Calculated properties

formula; symmetry; functional; remark; result; experiment
GaHfPd₂; Fm3̄m, #225; r2SCAN meta-GGA; -; a-axis length 6.378 Å; -
Mn₇O₁₂Si; I4₁/acd, #142; PBE+D3; D3 may have made this false; "a-axis length 9.484 Å; c 18.656 Å"; a = 9.427, c = 18.695 Å (diffraction)
pyrochlore silver metaantimonate; -; HSE06 hybrid DFT; -; a-axis length 10.290 Å; a = 10.244 Å (298 K, diffraction)
rubidium hexafluorozirconate; P3̄m1, #164; DFT (PBEsol); -; "a-axis length 6.118 Å; c 4.794 Å"; a = 6.16, c = 4.82 Å (diffraction)
CGeTi₂ MAX phase; -; DFT (PBEsol); -; "a-axis length 3.052 Å; c 12.892 Å"; a = 3.07, c = 12.93 Å (MAX phase)
GdH₂NO₅; P2₁, #4; vdW-DF2; -; "a-axis length 6.497 Å; b lattice parameter 3.810 Å; c 7.903 Å; interaxial angle β 96.65 deg"; -
ThSi2-type barium digermanide; I4₁/amd, #141; HSE06 hybrid DFT; -; "a-axis length 4.811 Å; c 14.639 Å"; a = 4.755, c = 14.73 Å (alpha-ThSi2 type, high-pressure phase, X-ray diffraction)
WAl4; Cm; r2SCAN+D3; -; "a-axis length 5.216 Å; b lattice parameter 17.600 Å; c 5.170 Å; interaxial angle β 99.64 deg"; -